DFT results

| Formula | Space group | System | expt. | Theory | Atomic volume [Å^3/atom] |
|---|---|---|---|---|---|
| MgZnO2 | R-3m | -1% biaxial strain in the (0001) plane | - | DFT (PBEsol) | 9.4 |
| 19H-silicon carbide | - | - | volume 10.34 Å³/atom (diffraction) | GFN1-xTB (tight binding) | 11.3 |
| Mo2WAl | P2/m, no. 10 | ε_biax = -0.8% in the (100) plane | - | DFT (PBEsol) | 15.1 |
| Co6ZrGe6 | P6/mmm, no. 191 | - | volume 13.32 Å³/atom (diffraction) | DFT (PBE) | 13.3 |
| Zn2SnGeO6 | R3 | - | - | rigid-ion Morse (force field) | 10.4 |
| SnSiO4 | C2, no. 5 | ε_biax = +1.2% in the (010) plane | - | DFT (PBE) | 18.7 |
| MnVTi | Imma, no. 74 | - | - | DFT (PBE) | 13.8 |
| rock-salt hafnium mononitride | - | - | volume 11.53 Å³/atom (diffraction) | RPBE | 11.9 |